r2SCAN+D3(BJ)-ATM predicts that Sc2InGa3N6 (Pm) has a V/N of 10.5 Å³ per atom. PET-OMAD-S (machine-learned potential) gives NaRbTeSe (P3m1) a V/N of 35.9 Å³ per atom. r²SCAN gives Cs2TiTeO6 (Fm-3m) a hole conductivity effective mass (directional harmonic mean) of 1.265 m0. PET-OMat-S (machine-learned potential) gives Cu2CoCrO4 (C2/m) (ε_biax = +2.4% in the (001) plane) a maximum zone-centre vibrational frequency of the computational cell of 701.8 cm^-1, a strain-induced change in total energy of 8.557 meV atom⁻¹ and an average in-plane stress (tensile positive) of 4.951 GPa. vdW-DF-cx gives ordered K0.5Rb0.5NaCdTe2 (C222) a polycrystalline transverse sound velocity of 1.446 km/s and an elastic-constant Debye temperature TD of 148.9 K. r2SCAN+rVV10 predicts that Ni2CuGa4 (I4/mmm) has a V/N of 13.4 Å³ per atom. GGA-PBEsol predicts that MgGa2GeN4 (I-42m) has an εs of 9.8. GGA-PBEsol gives SnGe4C (I-4m2) (+1.5% biaxial strain in the (001) plane) a strain-induced change in total energy of 2.768 meV atom⁻¹ and an average in-plane stress (tensile positive) of 1.632 GPa. vdW-DF3-opt2 predicts that PdGe (P213) has a N(E) within ~0.2 eV of EF of 0.285 states/eV per atom. r2SCAN+rVV10 gives V2Mn3Al (Cmmm) (remark: doubtful: it includes the strain energy of another functional's geometry) a ΔEf of -0.34 eV per atom. r²SCAN gives AgCu3 (Pmmm) an electron-phonon coupling constant λ of 0.155 and a mean free path le of conduction electrons at room temperature of 34.30 nm. GGA-PBEsol gives La4S2TeSeH4 (C2/m) (ε_biax = -1.5% in the (010) plane) an εs of 14.9. Hartree-Fock+SOC predicts that ordered Cd0.25Hg0.25Zn0.5S (P-42m) (under +1.8% shear between [110] and [001]) has a wavenumber of the lowest-lying optical phonon at the Brillouin zone centre (negative if imaginary) of 50.71 cm^-1. HSE06 gives ordered LaP0.25As0.25Sb0.5 (P2/m) a wavenumber of the lowest-lying optical phonon at the Brillouin zone centre (negative if imaginary) of 70.64 cm^-1. GGA-PBEsol predicts that CaPtP (P63/mmc) has a ΔEf of -1.14 eV per atom. r²SCAN predicts that NaAgAl2S4 (I-4) has a ΔEf of -1.18 eV per atom. GGA-PBEsol predicts that HgGa4P4Se (R3m) (ε_biax = +1.5% in the (0001) plane) has a computed band gap of 0.71 eV. r2SCANh predicts that AgHg2InS4 (I-42m) (+3% uniaxial strain along [001]) has a computed direct band gap of 0.878 eV, a strain-induced change in total energy of 1.759 meV atom⁻¹ and a uniaxial tensile stress (negative in compression) of 0.781 GPa. PBEsol+D3 gives Cu4SnSiS6 (Cm) a computed band gap of 0.37 eV. Experimentally, Cu2Sn0.5Si0.5S3 (alloy, Cc) has a band gap of 1.4 eV. LDA predicts that ZnCd3SeTe3 (Pmm2) has a V/N of 29.6 Å³ per atom. LDA gives PtCu3 (Pm-3m) a V/N of 12.0 Å³ per atom. GGA-PBEsol predicts that BaLaRh2Ge2 (P4mm) has a bulk modulus B of 46 GPa. HSE06 gives ordered AgGa0.5Al0.5S2 (I-4) (remark: doubtful: it includes the strain energy of another functional's geometry) a ΔEf of -0.76 eV per atom. PET-OMAD-S (machine-learned potential) predicts that BaRh2Cu (R-3m) has a wavenumber of the lowest-lying optical phonon at the Brillouin zone centre (negative if imaginary) of 38.22 cm^-1.